formula & space group & system & method & remark & result & experiment \\
\hline
Li$_{2}$BaSbP & I4mm & - & DFT-PBEsol & - & softest optical mode frequency at q = 0 (negative if unstable) 67.02 1/cm & - \\
Ga₂MoVZr₂ & P4̄m2, tetragonal & - & DFT (r2SCAN) & - & volumetric mass density 7.446 g cm⁻³; average nearest-neighbor distance 2.690 angstrom; lattice parameter a 3.741 angstrom; cell length c 7.469 angstrom; average of the 5 shortest interatomic distances from the Zr site 2.788 angstrom & - \\
TiNbGe & I4/mmm & - & hybrid DFT (HSE06) & - & heat of formation -0.60 eV/atom & - \\
Cu3Ag & Cmmm & - & DFT-PBEsol & - & heat of formation 0.10 eV/atom & - \\
Cd$_{4}$SSe$_{2}$Te & I$\bar{4}$2m & - & Stillinger-Weber (force field) & - & average volume per atom 28.4 Å3/atom & - \\
Ca$_{2}$AuAs & Fm$\bar{3}$m & - & DFT (r2SCAN) & - & lattice parameter a 7.231 angstrom; volumetric mass density 6.184 g cm⁻³; average nearest-neighbor distance 3.131 angstrom & - \\
Cd$_{2}$GeSiP$_{4}$ & I$\bar{4}$ & under 3 GPa & DFT (r2SCAN) & - & lattice parameter a 5.666 angstrom; cell length c 10.51 angstrom; volumetric mass density 4.425 g cm⁻³; average nearest-neighbor distance 2.318 angstrom; average of the 4 shortest interatomic distances from the P site 2.402 angstrom & - \\
BaCa$_{3}$Te$_{4}$ & P4/mmm & - & DFT (r2SCAN) & - & softest optical mode frequency at q = 0 (negative if unstable) 36.02 1/cm & - \\
Zn2SiO4 & Imma & - & r²SCAN+rVV10 & - & average volume per atom 9.7 Å3/atom & Zn2SiO4 (R-3): volume = 12.52 Å³/atom (diffraction) \\
AlN & P4$_{2}$/mnm & (110) biaxial strain, ε = -2% & DFT (r2SCAN) & - & softest optical mode frequency at q = 0 (negative if unstable) 115.8 1/cm; average κ$_{L}$ at 300 K 269.0 W/mK; lattice contribution to the thermal conductivity normal to the c axis at 300 K 232.7 W/mK; κ$_{L}$,c(300 K) 341.5 W/mK; mean phonon thermal conductivity κ$_{ph}$ at 300 K, excluding phonon-isotope scattering 269.3 W/mK & unstrained AlN (P63mc): thermal conductivity = 285 W/(m K) (295 K), thermal conductivity = 260 W/(m K) (substrate ceramic); unstrained AlN (hexagonal, P63mc): thermal conductivity = 285 W/(m K) \\
YRh$_{2}$B$_{2}$C & Fmmm & - & WC & - & theoretical energy gap 0.00 eV & - \\
AsTeCl & P63mc & - & PET-MAD-S 1.6+D3(BJ) (machine-learned potential) & - & softest optical mode frequency at q = 0 (negative if unstable) 27.78 1/cm & - \\
NiPd$_{5}$In$_{2}$Sn$_{4}$ & Immm & - & DFT (r2SCAN) & - & density of states N(E) averaged over approximately E$_{F}$ ± 0.4 eV 0.339 states/eV per atom; highest Gamma-point phonon wavenumber of the calculated cell 233.9 1/cm; ΔH$_{mix}$ relative to Ni$_{3}$InSn$_{2}$ (P6/mmm) and Pd$_{3}$InSn$_{2}$ (P6/mmm) 11.87 meV atom⁻¹ & - \\
NaLiCdSnTe4 & I-4 & - & DFT (r2SCAN) & doubtful: the cell and its end members may not have kept one structure & ΔH$_{mix}$ relative to Na$_{2}$CdSnTe$_{4}$ (I$\bar{4}$) and Li$_{2}$CdSnTe$_{4}$ (I$\bar{4}$) -1.419 meV atom⁻¹ & - \\
2H-YCuO$_{2}$ & P6$_{3}$/mmc & (0001) biaxial strain, ε = +1% & DFT (r2SCAN) & - & out-of-plane strain ε$_{⊥}$ for the (0001) orientation -0.646 % & - \\
TaNbAsN & Pmm2 & - & SCAN & - & theoretical energy gap 0.00 eV & - \\
NaCl-type ScS & - & under uniaxial strain of -2.25% in the [001] direction & DFT-PBEsol & - & density of states N(E) averaged over approximately E$_{F}$ ± 0.2 eV 0.491 states/eV per atom; average v$_{F}$ 7.643 10⁵ m/s; elastic strain energy 8.245 meV atom⁻¹; uniaxial tensile stress (negative in compression) -7.077 GPa & - \\
CaZnAl & F-43m & - & HSE12 & - & theoretical energy gap 0.00 eV & - \\
MoSi$_{4}$C$_{5}$ & P3m1 & - & DFT-PBEsol & - & B$_{0}$ 222 GPa & - \\
TaMoAsP & Imm2 & on the lattice of TaNbAsP & DFT-PBEsol & doubtful & intraband plasma frequency ω$_{p}$ (isotropic average) 3.951 eV & - \\
KLi$_{2}$As & R3m & - & MS0 & - & heat of formation -0.65 eV/atom & - \\
Hf$_{3}$Rh$_{2}$Cu & P4/mmm & at the lattice parameters of Hf$_{3}$Co$_{2}$Cu & MS-PBEl & - & theoretical energy gap 0.00 eV & - \\
NiSi2 & Fm-3m & - & DFT (r2SCAN) & - & lattice parameter a 5.388 angstrom; volumetric mass density 4.878 g cm⁻³; average nearest-neighbor distance 2.333 angstrom; average nearest-neighbor distance around Ni (CN = 8) 2.333 angstrom & a = 5.395 Å (fluorite), density = 4.83 g/cm³ \\
VMnIn$_{2}$ & F$\bar{4}$3m & - & hybrid DFT (HSE06) & - & theoretical energy gap 0.00 eV & - \\